| Formula | Symmetry | System | Method | Remark | Result | measured |
|---|---|---|---|---|---|---|
| C49 Ge2Hf | - | - | HSEsol+SOC | - | volume per atom 17.3 A^3/atom | volume 18.03 Å³/atom (diffraction) |
| α-CuInSe2 | - | - | r2SCAN+D3(BJ)-ATM | doubtful: the gap is so narrow that the bands may be crossed or inverted | theoretical smallest direct gap 0.031 eV | band gap 1.04 eV (chalcopyrite, 300 K) |
| CdHg2Te5Zn2 | I-4m2 | - | HSE06 | - | theoretical bandgap energy 0.96 eV | - |
| As5Ga2In3 | R3m | +3% (0001) biaxial strain, out-of-plane dimension fixed | HSE06 | - | theoretical bandgap energy 0.21 eV | - |
| Sc3TiIn4 | I4/mmm | - | HSE06 | - | theoretical bandgap energy 0.00 eV | - |
| AgRuZn2 | P4/mmm | - | vdW-DF3-opt1 | - | volume per atom 14.0 A^3/atom | - |
| Al2As3In2Sb | Pmm2 | - | TASK | - | theoretical smallest direct gap 1.397 eV | - |
| Be4O3Te | P-43m | - | rMS-RPBEl | - | formation energy from the elements -1.33 eV atom⁻¹ | - |
| AlMoNbTi | P4mm | [001]–[110] shear strain: +1.8% | PBEsol | without LO-TO splitting | highest phonon wavenumber at q = 0 (without LO–TO splitting) 315 cm^-1 | - |
| Fe5Hf | Cmmm | - | SevenNet-0 (machine-learned potential) | doubtful: it relaxed to a cell whose proportions differ from the given one's by over 8% | formation energy from the elements -0.04 eV atom⁻¹ | - |
| Ag2BaS2 | I41/amd | - | r2SCAN | - | formation energy from the elements -1.08 eV atom⁻¹ | - |
| Mo3Ta4 | P6/mmm | - | r2SCAN+SOC | - | volume per atom 17.4 A^3/atom | - |
| Ta2P3 | P-6m2 | - | MACE-MPA-0 (machine-learned potential) | - | formation energy from the elements -0.68 eV atom⁻¹ | - |
| Cu2HgTe2 | Pmmn | - | r2SCAN | - | formation energy from the elements 0.05 eV atom⁻¹ | - |
| Sn3Se4Te2 | P3m1 | at 3 GPa | rVV10 | doubtful: it relaxed to a cell whose proportions differ from the given one's by over 8%; without LO-TO splitting | highest phonon wavenumber at q = 0 (without LO–TO splitting) 185 cm^-1 | - |
| Ge2HfW2Zr | I4mm | at the lattice parameters of HfZrV2Ge2 | r2SCAN | without LO-TO splitting | highest phonon wavenumber at q = 0 (without LO–TO splitting) 282 cm^-1 | - |
| AlCa3Ga2NbO14Si2 | C2 | - | r2SCAN | - | total (electronic + ionic) dielectric constant 20.2 | - |
| Ba2BeN2 | I4/mmm | - | LAK | - | volume per atom 21.0 A^3/atom | - |
| Au4ScZr3 | I4mm | - | HISS+SOC | - | theoretical bandgap energy 0.00 eV | - |
| Cd2GeSiSr | Fmm2 | - | r2SCAN+SOC | - | volume per atom 23.2 A^3/atom | - |
| CoInSc2 | P4/mmm | - | HSE06 | - | softest optical mode frequency at q = 0 (negative if unstable) 121.8 cm^-1 | - |
| InGaPSb | Cm | - | MGGAC | - | theoretical bandgap energy 0.87 eV | - |
| Br4I2MgScTl | C2 | - | MS2 | doubtful: it includes the strain energy of another functional's geometry | formation energy from the elements -1.47 eV atom⁻¹ | - |
| ScHfSbO6 | P312 | - | r2SCAN | - | theoretical bandgap energy 3.69 eV | - |
| HfMo3N4 | Pm-3m | at the lattice parameters of HfTi3N4 | r2SCAN | - | average nearest-neighbor distance 2.163 Å; mean distance d_avg of the 6 nearest atoms from the Mo site 2.163 Å | - |
| AlCdInSe3Te | P1 | - | PBEsol | - | directionally averaged hole effective mass (harmonic mean) 0.250 m_0; polycrystalline shear modulus in the Voigt-Reuss-Hill approximation 17.23 GPa; modulus of elasticity (Hill average) 43.75 GPa; ν_VRH 0.270; longitudinal wave speed c_L in a polycrystal 3.237 km/s | - |
| Ca2Cl5Rb | Immm | - | r2SCAN+D3(BJ) | doubtful | directionally averaged hole effective mass (harmonic mean) 2.458 m_0 | - |
| LaSbO4 | I41/a | - | SevenNet-l3i5+D3(BJ) (machine-learned potential) | without LO-TO splitting | highest phonon wavenumber at q = 0 (without LO–TO splitting) 701 cm^-1 | - |
| BrCl3Hf2Se4 | P1 | - | r2SCAN+D3(BJ) | - | crystal density 5.543 g/cm³; average nearest-neighbor distance 2.470 Å; length of lattice vector a 6.503 Å; lattice constant b 6.868 Å; unit-cell parameter c 7.247 Å; mean nearest-neighbour (NN) distance of chlorine for a coordination number of 2 2.598 Å | - |
| BeCd3SeTe3 | R3m | - | BEEF-vdW | - | longitudinal wave speed c_L in a polycrystal 3.381 km/s; polycrystalline shear wave velocity 1.747 km/s; elastic Debye temperature θ_D 184.5 K | - |
| PtWZr6 | I4/mmm | -0.8% [110] uniaxial strain | PBEsol | without LO-TO splitting | highest phonon wavenumber at q = 0 (without LO–TO splitting) 201 cm^-1 | - |
| MgHgZn3Te5 | R3m | - | PET-MAD-S 1.6 (machine-learned potential) | - | K_0 42 GPa | - |